First-principles data

Crystal & Symmetry & Case & Method & Volume [Å³ per atom] & experiment \\
\hline
Pd2CuSn4 & R-3m & -0.8% biaxial strain in the (10-10) plane & MACE-MPA-0 (machine-learned potential) & 21.5 & - \\
AlZrSr$_2$O$_6$ & Fm$\bar{3}$m, No. 225 & - & MACE-MPA-0 (machine-learned potential) & 12.9 & - \\
HfZr2Ir6Pt3 & C2/m & - & DFT (r2SCAN) & 15.6 & - \\
SiTeS & I212121 & - & DFT (PBEsol) & 27.3 & - \\
Al$_2$In$_2$N$_3$As & Cmm2, No. 35 & at p = 4.5 GPa & PET-OMat-S (machine-learned potential) & 15.3 & - \\
AlPtZr & P$\bar{6}$2m, No. 189 & - & HSEsol & 17.3 & - \\
ICl3 & P-1 & at 2 GPa & HSE06+D3 & 27.7 & ICl3 (P-1) at ambient pressure: volume = 30.47 Å³/atom (diffraction) \\
AgSr$_4$ & Pm$\bar{3}$m, No. 221 & - & DFT (r2SCAN) & 49.7 & - \\
AlIn$_2$P$_2$Sb & P3m1, No. 156 & - & DFT (PBEsol) & 26.5 & - \\
HgCd$_3$S$_4$ & R3m, No. 160 & - & SG4 & 25.0 & - \\
Ta$_2$W & P$\bar{1}$, No. 2 & - & EAM (force field) & 17.2 & - \\
HfMg$_2$GeSe$_6$ & R3, No. 146 & - & hybrid DFT (HSE06) & 23.4 & - \\
β-HgS & F-43m & +1% uniaxial strain along [001] & DFT (PBEsol) & 25.6 & unstrained HgS (F-43m): volume = 25.05 Å³/atom (diffraction) \\
ScAsO$_4$ & Pbcn, No. 60 & - & hybrid DFT (HSE06) & 10.7 & - \\
double perovskite TaScBa$_2$O$_6$ & - & - & TPSS & 14.1 & - \\
GaAuYMg & F$\bar{4}$3m, No. 216 & - & DFT (PBEsol) & 19.8 & - \\
ZrO2 & P42/nmc & +3% uniaxial strain along [100] & TM & 11.4 & unstrained ZrO2 (P42/nmc): volume = 11.13 Å³/atom (diffraction) \\
zinc-blende AlN & - & ε_[001] = +3%, uniaxial & MEAM (force field) & 10.4 & unstrained AlN (P63mc): volume = 10.43 Å³/atom (diffraction) \\
SnZrO$_4$ & Cmmm, No. 65 & SL with (m, n) = (1, 1) & DFT (PBEsol) & 12.5 & - \\
ZnAgBaAs$_2$ & I$\bar{4}$m2, No. 119 & - & DFT (r2SCAN) & 23.4 & - \\
CaS & P63/mmc & - & DFT (PBEsol) & 22.7 & CaS (Fm-3m): volume = 23.03 Å³/atom (diffraction) \\
scheelite-type HfGeO$_4$ & - & ε$_{biax}$ = -1.2% in the (001) plane & AM05 & 10.2 & unstrained HfGeO4 (I41/a): volume = 10.34 Å³/atom (diffraction) \\
Rh$_2$RuCuTa$_8$ & I4/mmm, No. 139 & - & DFT (LDA) & 16.0 & - \\
TlHF$_2$ & R$\bar{3}$m, No. 166 & - & PET-MAD-S 1.6 (machine-learned potential) & 19.3 & - \\